Simulation summary

Compound, Space group, Case, Method, Volume [Å³ per atom], expt.
LaTiNi, Pnma, -, HSE12s, 21, -
indium bismuthide, Fm-3m, -, PET-OMAD-S (machine-learned potential), 30, InBi (P4/nmm): volume = 29.88 Å³/atom (diffraction)
Ti3Te4, P63/m, -, DFT (LDA), 25, -
KrF₃, P2₁/c, at 1 GPa, HSE06+D3(BJ), 16, -